DFT results

yttrium lutetium nickel antimonide Y3LuNi4Sb4 (space group No. 215) by DFT-PBEsol -> formation energy -0.94 eV per atom
Li-Ru-Ga compound LiRuGa2 (space group No. 225) by DFT-PBEsol -> bulk modulus 132 GPa
Sc-Rh-Au compound Sc3RhAu2 (space group No. 164) by PET-OMAD-S (machine-learned potential) -> shear modulus (Hill average) 42.03 GPa, Young's modulus (Hill average) 112.7 GPa, highest zone-centre vibration of the computed cell 234.0 cm⁻¹, energy of mixing from ScRh and ScAu in the Pm-3m structure 33.22 meV/atom, Poisson's ratio (Hill average) 0.341, longitudinal speed of sound in a polycrystal 4.229 km/s
spinel HgAl2S4 by DFT-PBEsol -> volume 19.4 Å³ per atom; vs lab value: HgAl2S4 (I-4): volume = 22.07 Å³/atom (diffraction)
TiHfCN (space group No. 156) by MACE-MPA-0 (machine-learned potential) -> bulk modulus 231 GPa
W-Ta compound W7Ta (space group No. 200) by DFT-PBEsol (remark: doubtful) -> density of states within about 0.2 eV of the Fermi level 0.509 states/eV per atom
cubic rubidium telluride by DFT-r2SCAN -> calculated smallest direct gap 2.484 eV
B2 LaMg (space group Pm-3m) by DFT-r2SCAN -> density of states within about 0.2 eV of the Fermi level 1.022 states/eV per atom, mean Fermi velocity 3.462 10⁵ m/s, Drude plasma energy (mean over directions) 3.587 eV, resistivity times mean free path, ρλ (mean over directions) 15.94 10⁻¹⁶ Ω m²
cubic boron phosphide, uniaxially strained by +2.4% along [111] by DFT-PBEsol -> bulk modulus 157 GPa; vs lab value: unstrained BP (F-43m): bulk modulus = 175 GPa (polycrystal, 298 K)
zinc-blende magnesium selenide by DFT-PBEsol -> calculated smallest direct gap 2.519 eV; vs lab value: band gap = 4.05 eV (zinc blende, 300 K)
cesium yttrium telluride CsYTe2 (space group No. 166) by DFT (LDA) -> bulk modulus 33 GPa
Cs2SnBr5Cl (space group No. 107) by DFT-PBEsol -> static dielectric constant 6.9